{"formula": "trinickel phosphide", "sg": "I-4, #82", "measured": "volume = 10.98 Å³/atom (diffraction)", "xc": "MACE-MPA-0 (machine-learned potential)", "volume [Å³/atom]": 11}
{"formula": "Ag2SnCl6", "sg": "R-3, #148", "case": "-2% (0001) biaxial strain", "xc": "r2SCAN+D3(BJ)", "volume [Å³/atom]": 23}
{"formula": "CoPtGeSi", "sg": "Pmc21, #26", "xc": "DFT (PBEsol)", "volume [Å³/atom]": 14}
{"formula": "GaAl3As2P2", "sg": "Pm", "case": "-3% uniaxial strain along [010]", "xc": "GFN1-xTB (tight binding)", "volume [Å³/atom]": 21}
{"formula": "Tl2TeCl4Br2", "sg": "I4/mmm, #139", "xc": "DFT (PBEsol)", "volume [Å³/atom]": 29}
{"formula": "Y2SnGeO7", "sg": "Cm, #8", "xc": "r2SCAN meta-GGA", "volume [Å³/atom]": 15}
{"formula": "PtPdNi2", "sg": "R-3m, #166", "case": "NSP calculation", "xc": "DFT (PBEsol)", "volume [Å³/atom]": 13}
{"formula": "inverse Heusler Fe2CoSi", "case": "+3% (001) biaxial strain", "xc": "r2SCAN meta-GGA", "volume [Å³/atom]": 11}
{"formula": "Ti2CrSi6", "sg": "C222, #21", "xc": "BEEF-vdW", "volume [Å³/atom]": 13}
{"formula": "RuPd5", "sg": "C2/m, #12", "case": "uniaxial strain ∥ [100]: +1.6%", "xc": "SOGGA", "volume [Å³/atom]": 14}
{"formula": "HfTi3Co2Au2", "sg": "Cm", "case": "at 5 GPa", "xc": "MACE-MPA-0 (machine-learned potential)", "volume [Å³/atom]": 15}
{"formula": "Ru5Ir", "sg": "P4/mmm, #123", "xc": "r2SCAN meta-GGA", "volume [Å³/atom]": 14}